{"compound": "rhombohedral ordered GeS0.25Te0.75", "space_group": "R3m", "method": "PBEsol", "bulk modulus K [GPa]": 45}
{"compound": "triclinic C9H5N", "space_group": "P-1", "system": "at 1.5 GPa", "method": "r2SCAN+rVV10", "direction-averaged hole mass m_h (harmonic mean) [m_0]": 3.141}
{"compound": "rhombohedral In2Ge3S3Te3", "space_group": "R3m", "method": "r2SCAN+rVV10", "E_form [eV per atom]": -0.28}
{"compound": "orthorhombic ordered Ga0.25Al0.75P0.5Sb0.5", "space_group": "Amm2", "system": "-3% [001] uniaxial strain, lateral dimensions fixed", "method": "optB88-vdW", "effective mass of electrons [m_0]": 0.16}
{"compound": "tetragonal Co4InSn2Sb", "space_group": "I4/mmm", "system": "in the Ag4InSn2Sb lattice", "method": "GAM", "computed band gap [eV]": 0.00}
{"compound": "orthorhombic ordered Sn0.5Ge0.5Se0.5Te0.5", "space_group": "Pmmm", "system": "at 2 GPa", "method": "WC", "computed band gap [eV]": 0.00}
{"compound": "monoclinic GeCl3F3Si", "space_group": "C2/m", "system": "at 1 GPa", "method": "rVV10", "direction-averaged hole mass m_h (harmonic mean) [m_0]": 1.424}
{"compound": "triclinic C14H4S12", "space_group": "P-1", "system": "at 6 GPa", "method": "r2SCAN+D3(BJ)-ATM", "V/N [Å³ per atom]": 12.3, "experiment": "C14H4S12 (P-1) at ambient pressure: volume = 15.67 Å³/atom (292 K, diffraction)"}
{"compound": "monoclinic Ti5Co2", "space_group": "C2/c", "system": "-2% axial strain in the [010] direction", "method": "HSE06", "computed band gap [eV]": 0.00}
{"compound": "rhombohedral Al6Si5", "space_group": "R-3c", "method": "LDA", "direction-averaged hole mass m_h (harmonic mean) [m_0]": 0.344}
{"compound": "rhombohedral ordered Mg2PCl0.5I0.5", "space_group": "R-3m", "method": "r²SCAN", "direction-averaged hole mass m_h (harmonic mean) [m_0]": 0.460}
{"compound": "triclinic Zn3PbCd6S2Te8", "space_group": "P1", "method": "PBEsol", "remark": "doubtful", "direction-averaged hole mass m_h (harmonic mean) [m_0]": 1.367}
{"compound": "cubic CdSe", "space_group": "Fm-3m", "method": "r2SCAN+D3(BJ)", "E_form [eV per atom]": -0.66, "experiment": "CdSe (α (hexagonal), P63mc): formation enthalpy = -136 kJ/mol (298 K)"}
{"compound": "monoclinic WTiSSe3", "space_group": "C2/m", "system": "at 2 GPa", "method": "r2SCAN+D3(BJ)", "density of states within about 0.4 eV of the Fermi energy [states/eV per atom]": 0.497}
{"compound": "Mg6OsS6O2", "space_group": "I4/mmm", "method": "PBEsol", "remark": "doubtful: the gap is so narrow that the bands may be crossed or inverted", "computed band gap [eV]": 0.10}
{"compound": "Zr3SiO8", "space_group": "I-42m", "method": "PBEsol", "E_form [eV per atom]": -3.34}
{"compound": "tetragonal ordered Mg0.2Cd0.8Se", "space_group": "I-4", "method": "GW (G0W0 from PBE)", "computed band gap [eV]": 1.89}
{"compound": "As4S3", "space_group": "R-3m", "method": "LDA", "density of states within about 0.4 eV of the Fermi energy [states/eV per atom]": 0.090}
{"compound": "orthorhombic Rb2PtBrCl2I", "space_group": "Amm2", "method": "r²SCAN", "E_form [eV per atom]": -1.45}
{"compound": "XeF4", "space_group": "I4/m", "system": "at 4 GPa", "method": "PET-OMAD-S+D3(BJ) (machine-learned potential)", "remark": "without LO-TO splitting", "highest-frequency Γ mode without LO–TO splitting [cm^-1]": 529}
{"compound": "monoclinic ordered Sn0.25Si0.75O2", "space_group": "C2", "system": "biaxially strained by +4.5% in the (001) plane, cell otherwise fixed", "method": "r²SCAN", "direction-averaged in-plane stress σ_ip (positive for tension) [GPa]": 0.944}
{"compound": "Sr3Ca3As4P2", "space_group": "P-62m", "method": "r²SCAN", "cell parameter a [Å]": 7.986, "lattice constant c [Å]": 6.079, "ρ_calc [g/cm³]": 3.683, "average distance from each atom to its closest neighbor [Å]": 2.739}
{"compound": "Mn4GaTl", "space_group": "Cmmm", "method": "SCAN", "computed band gap [eV]": 0.00}
{"compound": "orthorhombic TiRuNi3Al3", "space_group": "Amm2", "system": "+1.6% [100] uniaxial strain, lateral dimensions fixed", "method": "HSE06", "computed band gap [eV]": 0.00}